DFT results

| Formula | Symmetry | Case | expt. | Functional | Remark | Result |
|---|---|---|---|---|---|---|
| triclinic Mg2SnGeAs3P | #1 | - | - | DFT-r2SCAN | - | mass per unit volume 4.042 g/cm3; mean nearest-neighbor separation 2.454 Å; cell parameter a 5.953 Å; b lattice parameter 5.991 Å; lattice constant c 7.082 Å; average bond length from P to its 4 closest atoms 2.495 Å |
| orthorhombic NaCu2PSe2S2 | #42 | - | - | PET-OMAD-S (machine-learned potential) | - | aggregate shear-wave velocity VS 2.125 km s⁻¹; Debye temperature (elastic) 262.1 K |
| HfCu3S4 | P-43m | - | - | DFT-HSE06 | - | E_form -0.67 eV atom⁻¹ |
| tetragonal In2AsBi | #122 | - | - | MS0 | - | average volume per atom 32.9 Å³ per atom |
| cubic Ti6Ga2BC | #225 | - | - | PET-MAD-S 1.6 (machine-learned potential) | - | Voigt–Reuss–Hill shear modulus 73.45 GPa; VRH Young's modulus 188.4 GPa; maximum zone-centre phonon frequency ω_max of the modelled cell 692.2 cm^-1; formation energy referenced to the Pm-3m phases of Ti3GaC and Ti3GaB -3.849 meV atom⁻¹; Poisson's ratio (Hill) 0.283; polycrystalline P-wave velocity 6.919 km s⁻¹ |
| RbNa2Sc3Se6 | Cm | - | - | DFT-r2SCAN | - | εs 16.3 |
| triclinic Mo8NbW | #2 | using the Mo8CrW cell parameters | - | DFT-r2SCAN | - | lowest zone-center optical phonon frequency (negative if imaginary) 153.6 cm^-1 |
| trigonal Zr3Ti2NbN6 | #156 | - | - | MACE-MPA-0 (machine-learned potential) | without LO-TO splitting | ω_max(Γ) 501 cm^-1 |
| tetragonal AgGaZn5 | #123 | - | - | DFT-r2SCAN | doubtful | mean density of states in a window of roughly ±0.2 eV centred on EF 0.286 states/eV per atom |
| Cd3S2Se | Immm | at 1 GPa | - | CHGNet 0.3.0 (machine-learned potential) | - | average volume per atom 21.5 Å³ per atom |
| MoP | P-6m2 | +0.8% uniaxial strain along [1-100] | unstrained MoP (P-6m2): volume 14.35 Å³/atom (diffraction) | DFT-r2SCAN | - | average volume per atom 14.5 Å³ per atom |
| rhombohedral Ag2GeTeO6 | #146 | - | - | DFT-r2SCAN | without LO-TO splitting | ω_max(Γ) 682 cm^-1 |
| tetragonal Li3Au4Zn | #123 | - | - | PET-MAD-S 1.6 (machine-learned potential) | - | lowest zone-center optical phonon frequency (negative if imaginary) 45.27 cm^-1 |
| tetragonal Ti3ReNi2 | #123 | - | - | PET-OMat-S (machine-learned potential) | without LO-TO splitting | ω_max(Γ) 316 cm^-1 |
| tetragonal WFeIrRh | #119 | - | - | rMGGAC | - | net spin moment 0.72 μB per atom |
| tetragonal Ba4SSe3 | #123 | - | - | DFT (LDA) | - | E_form -2.10 eV atom⁻¹ |
| orthorhombic MnCo4Tl2In | #47 | - | - | HLE17 | - | net spin moment 1.08 μB per atom |
| tetragonal SrAuPdSi2 | #119 | - | - | DFT-PBEsol | - | E_form -0.67 eV atom⁻¹ |
| W2Mo2S7Se | P3m1 | +1.5% biaxial strain in the (0001) plane, other dimensions held | - | SCAN+rVV10 | - | mean in-plane stress σ∥ (positive = tensile) 4.231 GPa |
| monoclinic V10CuAg | #12 | - | - | DFT-PBEsol | - | mean density of states in a window of roughly ±0.4 eV centred on EF 1.095 states/eV per atom; Voigt–Reuss–Hill shear modulus 66.99 GPa; VRH Young's modulus 179.6 GPa; maximum zone-centre phonon frequency ω_max of the modelled cell 300.5 cm^-1; Poisson's ratio (Hill) 0.341; polycrystalline P-wave velocity 6.218 km s⁻¹ |
| hexagonal RbCsSc2Te4 | #187 | - | - | DFT-r2SCAN | - | electron band mass 0.64 m₀ |
| rhombohedral In3Ga3AlSb7 | #160 | - | - | DFT (LDA) | doubtful: it includes the strain energy of another functional's geometry | E_form -0.09 eV atom⁻¹ |
| orthorhombic CaRu2P2 | #69 | - | - | DFT-PBEsol | doubtful: it relaxed to a cell whose proportions differ from the given one's by over 8% | mean density of states in a window of roughly ±0.4 eV centred on EF 0.324 states/eV per atom |
| hexagonal Ru2B3 | #194 | - | volume 9.36 Å³/atom (diffraction) | PET-OMat-S (machine-learned potential) | - | average volume per atom 9.5 Å³ per atom |